DFT results

When Mn2 O7 Sr3 (space group I4/mmm) (non-spin-polarized) is calculated with PBE, the volume is 12 Å³/atom.
We ran r2SCAN+U on B6 Fe4 O13 (space group I-42m) and found that its volume is 9 Å³/atom.
When Ba2 La1 O6 U1 (space group Fm-3m) is calculated with r2SCAN+U, the volume is 18 Å³/atom.
We ran HSEsol on cubic cesium lead tribromide (space group Pm-3m) and found that its volume is 41 Å³/atom. Experimentally, it has a volume of 40.45 Å³/atom (diffraction).
When O9 Ta7 V2 (space group P4/mmm) is calculated with PBE, the volume is 12 Å³/atom.
When As3 Ca2 Mn2 Pd1 (space group P6_3/mmc) is calculated with r2SCAN, the volume is 22 Å³/atom.
When Au1 Zr1 (space group Pm-3m) is calculated with PBE, the volume is 20 Å³/atom.
When chromium disilicide (space group C2/c) is calculated with PBE, the volume is 12 Å³/atom. Experimentally, CrSi2 (P6422) has a volume of 12.02 Å³/atom (diffraction).
We ran HSEsol on Cs2Cu2SnS4 (space group C222) and found that its volume is 25 Å³/atom.
We ran r2SCAN on Ag7 Ca2 (space group Cmcm) and found that its volume is 20 Å³/atom.
When potassium cobalt trifluoride (space group P4/mmm) is calculated with PBE, the volume is 14 Å³/atom. When KCoF3 (Pm-3m) is measured, the volume is 13.49 Å³/atom (diffraction).
We ran PBE on gadolinium monosilicide (space group Pnma) and found that its volume is 22 Å³/atom. Experimentally, it has a volume of 22.12 Å³/atom (diffraction).
When Cu2PtCl6 (space group C2/m) is calculated with r2SCAN+rVV10, the volume is 22 Å³/atom.
We ran PBE on Li3VS4 (space group I-42m) and found that its volume is 21 Å³/atom.
We ran r2SCAN+rVV10 on Fe2Ga2S5 (space group P63/mmc) and found that its volume is 19 Å³/atom.
We ran PBE on GdCu4In (space group F-43m) and found that its volume is 16 Å³/atom.
We ran r2SCAN on Ca1 Ir3 Sr2 (space group P6_3/mmc) and found that its volume is 22 Å³/atom.
We ran r2SCAN on chalcopyrite lithium gallium telluride (space group I-42d) and found that its volume is 30 Å³/atom.
We ran r2SCAN on Na2Ho3F11 (space group P1) and found that its volume is 14 Å³/atom.
We ran r2SCAN on F6 In1 Li1 Sn1 (space group R3) and found that its volume is 15 Å³/atom.
When B2 Ca1 Mg1 Rh2 (space group P-3m1) is calculated with r2SCAN, the volume is 15 Å³/atom.
We ran PBE on Co5 O12 Sc2 (space group P-1) and found that its volume is 11 Å³/atom.
We ran r2SCAN on Li2 S4 Si1 Zn1 (space group I-4) and found that its volume is 19 Å³/atom.
We ran HSE06 on ordered Na0.5Li0.5LuO2 (space group R-3m) and found that its volume is 12 Å³/atom.
When SmPtSi (space group P63/mmc) is calculated with PBE, the volume is 21 Å³/atom.
We ran r2SCAN+rVV10 on K3SiCl6 (space group C2/m) and found that its volume is 31 Å³/atom.
When vanadium monoxide (space group C2/m) is calculated with r2SCAN, the volume is 10 Å³/atom. When VO (Fm-3m) is measured, the volume is 8.57 Å³/atom (diffraction).
When Mo1 P4 Si2 (space group P6_3/mmc) is calculated with r2SCAN, the volume is 19 Å³/atom.
We ran HSE06 on Ca1 Ge1 P2 (space group I-42d) and found that its volume is 23 Å³/atom.
We ran r2SCAN on Be5 Zr1 (space group P6/mmm) and found that its volume is 10 Å³/atom.
We ran r2SCAN+rVV10 on rubidium tetrachloropalladate (space group P4/mmm) and found that its volume is 31 Å³/atom.
When Li5 Mn4 O10 (space group C2) is calculated with r2SCAN+U, the volume is 9 Å³/atom.